Calculated properties

Crystal, Symmetry, Functional, Polycrystalline P-wave velocity V_P [km/s], Polycrystalline shear wave velocity v_s [km/s], Debye temperature (T_D) derived from the elastic tensor [K], expt.
Y11Rh4In9, "Cmmm, no. 65", "r2SCAN, from the elastic constants", 4.20, 2.32, 265, -
rock salt thorium monocarbide, -, "r2SCAN, from the elastic constants", 4.82, 2.73, 336, "Debye temperature = 262 K (calorimetric, heat capacity)"